DFT results

[HSE06] GeBi2Te4 (space group R-3m), sheet, 2 layers: E_vac − E_CBM = 4.13 eV
[PET-MAD-S 1.6 (machine-learned potential)] HfVGe (space group I4/mmm): atomic volume = 16.4 Å³/atom
[PBEsol] tetragonal MgH2: bulk modulus = 52 GPa [observed: bulk modulus 43 GPa (give or take 2, at room temperature)]
[MACE-MPA-0 (machine-learned potential)] rhombohedral ordered Al0.75In0.25Sb0.75As0.25 (space group R3m): atomic volume = 29.6 Å³/atom
[PBEsol] rhombohedral TiMg2SiO6 (space group R3), point defect Nb_Ti, 1 out of 4 (remark: doubtful): substitution energy = 2.53 eV
[r²SCAN] tetragonal CuO (space group P4_2/mmc), point defect N_O, 1 out of 16: electronic DOS in a window of about ±0.4 eV centered on the Fermi energy = 0.536 states/eV per atom
[r²SCAN] tetragonal MoCaO4 (space group I4_1/a), (001) face, 5.5 Å thick layer: E_vac − E_CBM = 3.60 eV
[PBE+D3(BJ)] cubic NaPF6 (space group Fm-3m), (001) face, 3.9 Å thick layer (remark: doubtful: it includes the strain energy of another functional's geometry): E_surf = 0.16 J m⁻²
[SevenNet-0 (machine-learned potential)] PdNi6AgIn4 (space group Pmm2): atomic volume = 16.7 Å³/atom
[LAK] monoclinic MgSiO3 (space group C2/m), (100) face, 6.3 Å thick layer: calculated energy gap = 5.47 eV [observed: bulk MgSiO3 (enstatite, Pbca): band gap 8.8 eV (300 K, normal-incidence specular reflectance)]
[PBE] rhombohedral Ti4C3 (space group R-3m): electronic DOS in a window of about ±0.4 eV centered on the Fermi energy = 0.619 states/eV per atom
[PBE] CoFe (space group P21/m), (010) surface, 16.0 Å film: electronic DOS in a window of about ±0.2 eV centered on the Fermi energy = 0.896 states/eV per atom, DOS spin polarization near EF = -66.83 %, maximum site-projected spin moment = 2.802 Bohr magnetons
[PBE] orthorhombic Zn11Cd (space group Pmm2), point defect O_i (q = 0), 24-atom host supercell, Zn-rich regime: formation enthalpy = -1.86 eV
[PBEsol] hexagonal Cu2La (space group P6/mmm), (11-20) face, 4.3 Å thick layer: work function φ = 3.66 eV
[PET-MAD-S 1.6 (machine-learned potential)] orthorhombic InCd (space group Cmmm): atomic volume = 23.8 Å³/atom
[PBEsol] monoclinic TiSi2O6 (space group C2), point defect Ga_Ti, 1 out of 4: cell spin magnetic moment = 1 Bohr magnetons, maximum site-projected spin moment = 0.114 Bohr magnetons
[PBEsol] tetragonal CrLi2F6 (space group P4_2/mnm), (100) face, 4.6 Å thick layer: average nearest-neighbor distance ⟨dNN⟩ = 1.750 Å, slab thickness between the outermost nuclei = 4.324 Å, smallest interatomic separation = 1.702 Å
[r²SCAN+D3(BJ)-ATM] rhombohedral ordered Sn0.25Ge0.75 (space group R3m), (11-20) face, H-terminated 8.5 Å slab (remark: doubtful: it includes the strain energy of another functional's geometry): surface energy γ relative to the bulk crystal and gas-phase H2 = 0.385 J m⁻²
[PBEsol] Zr2CSe (space group R-3m): lattice parameter a = 3.453 Å, lattice constant c = 18.78 Å, calculated density = 7.025 g/cc, average nearest-neighbor distance ⟨dNN⟩ = 2.434 Å, smallest interatomic separation = 2.316 Å
[PET-OMAD-S (machine-learned potential)] Sc4InN5 (space group I4/mmm), (110) surface, 6.8 Å film: E_surf = 1.21 J m⁻²
[r²SCAN] monoclinic ordered Ga0.8Al0.2As (space group Cm), (010) face, 6.0 Å thick layer: valence band maximum below the vacuum level = 5.29 eV
[PBE] tetragonal YScN2 (space group P4/mmm), (110) face, 7.0 Å thick layer (remark: doubtful: the gap is so narrow that the bands may be crossed or inverted): calculated energy gap = 0.11 eV
[optB88-vdW] YLiSi (space group P-62m), (10-10) surface, 18.0 Å film: work function φ = 3.15 eV
[WC] HfTiGe2Si2 (space group F222): electronic DOS in a window of about ±0.4 eV centered on the Fermi energy = 0.335 states/eV per atom